Calculations on zirconium monotelluride (ZrTe) [No. 109] with DFT-r2SCAN yield a volume of 24.3 Å³ per atom. When ZrTe (P-6m2) is measured, the volume is 23.68 Å³/atom (diffraction).
With G0W0 with spin-orbit coupling, we obtain for Na2W4O13 [P-1] a calculated band gap of 4.28 eV. When Na2W4O13 (P-1) is measured, the band gap is 3.1 eV.
Calculations on Li2Ti2VN5 [C2/c] with DFT-r2SCAN yield a volume of 10.8 Å³ per atom.
With the RPA on the spins' coupling (on r²SCAN+U's orbitals), we obtain for FeCN3H6Se2 [P-1] a lead of parallel spins by the RPA of -526 meV per magnetic atom.
Calculations on Zn5CN2 [P2221] with r²SCAN+rVV10 yield a volume of 13.5 Å³ per atom.
With DFT-r2SCAN, we obtain for CaIr₃ [No. 7] a density of 14.61 g/cm³, an energy above competing phases of 59 meV/atom, a cohesive energy of 6.21 eV/atom and a states at Fermi level of 0.87 per eV per atom.
With DFT-r2SCAN, we obtain for Hf3B [R-3m] a formation energy of -0.38 eV per atom.
Calculations on CuCo₃O₄ [No. 121] with r²SCAN+U yield a largest atomic moment of 2.46 μB, a magnetisation of 0.00 T and a lead of parallel spins over the best other order of -32 meV per magnetic atom.
With DFT-r2SCAN, we obtain for YIn₃N₄ [No. 166] a density of 7.67 g/cm³, an energy above competing phases of 236 meV/atom and a cohesive energy of 4.14 eV/atom.
Calculations on Sr₂CuTaO₆ [No. 87] (transition: Néel) with HSE06 fit to orders, Monte Carlo yield a Néel temperature by the fit to orders in HSE06 of 151 K.
With HSEsol, we obtain for RbPaS₃ [No. 62] a calculated least direct gap of 2.75 eV, a calculated band gap with spin-orbit coupling of 2.62 eV, a density of 4.77 g/cm³ and an energy above competing phases of 36 meV/atom.
With DFT-HSE06, we obtain for HgMoSe₂ [No. 160] a calculated least direct gap of 0.89 eV.
With r²SCAN+U, we obtain for DyV₈O₁₂ [No. 141] a volume of 11.3 Å³ per atom.
With r²SCAN+rVV10, we obtain for Ti₂MnNiSi₂ [No. 31] a density of 5.49 g/cm³, an energy above competing phases of 26 meV/atom, a cohesive energy of 5.40 eV/atom and a states at Fermi level of 0.47 per eV per atom.
Calculations on NaMnFeO₅ [No. 36] with DFT-r2SCAN yield a formation energy of -1.64 eV per atom.
Calculations on MnFe₂CoB₄ [No. 6] with DFT-r2SCAN yield a formation energy of -0.29 eV per atom.
With HSE06+D3, we obtain for BiPtTiO₆ [No. 19] a calculated least direct gap of 1.19 eV and a density of 8.63 g/cm³.
With r²SCAN+U, we obtain for Sr₂CoGaO₅ [No. 1] a volume of 13.2 Å³ per atom.
With r²SCAN+rVV10, we obtain for manganese disulfide (MnS₂) [No. 58] a formation energy of -0.65 eV per atom. Experiment gives MnS2 (Pa-3) a formation enthalpy of -225.71 kJ/mol, or -0.77978 eV/atom (298 K).
With r²SCAN+rVV10, we obtain for ScZrF₇ [No. 44] a volume of 13.9 Å³ per atom.
With DFT-r2SCAN, we obtain for LaZnO₂ [No. 129] a magnetic moment of 0.00 μB per atom.
With r²SCANh, we obtain for BaCu2O2 [I41/amd] a magnetic moment of 0.00 μB per atom.
Calculations on BaCaGe₂O₆ [No. 2] (spin-restricted) with DFT-r2SCAN yield a density of 4.66 g/cm³ and a cohesive energy of 5.42 eV/atom.
Calculations on Na₂Ga₂Te₃ [No. 12] with DFT-r2SCAN yield a magnetic moment of 0.00 μB per atom.
With DFT-r2SCAN, we obtain for Li₂Fe₂Os₂O₉ [No. 165] a magnetic moment of 0.80 μB per atom.
Calculations on Zr₃O [No. 167] with DFT-r2SCAN yield a shear modulus of 65 GPa and a Young's modulus of 168 GPa.
With r²SCAN+rVV10, we obtain for YCoGaTe₅ [No. 156] a volume of 28.6 Å³ per atom.
With r²SCAN+rVV10, we obtain for Y₂Zn₂Se₅ [No. 115] a volume of 24.0 Å³ per atom.
Calculations on Na₃FeSc₂Ir₂O₉ [No. 194] with DFT-r2SCAN yield a formation energy of -2.08 eV per atom.
Calculations on Ba2Fe6O11 [P-6] with r²SCAN+U yield a gain of the lowest order found, collinear or not, over the try's own of 14.5 meV per magnetic atom, a gain of a non-collinear order with the crystal held of 11.8 meV per magnetic atom, an angle between the nearest spins that lie on no one line of 120 °, a gain of a non-collinear order over the lowest collinear one of 14.5 meV per magnetic atom, a gain of a non-coplanar order over the lowest flat or collinear one of 0.0 meV per magnetic atom and a lead of the lowest order, collinear or not, over parallel spins of 291 meV per magnetic atom.
With r²SCAN+rVV10, we obtain for the ordered Mg₀.₂₅Hg₀.₇₅Te (100) surface [No. 215] an ionization energy of 5.53 eV.
Calculations on Be₃SiB₂ [No. 62] with DFT-r2SCAN yield a volume of 8.6 Å³ per atom.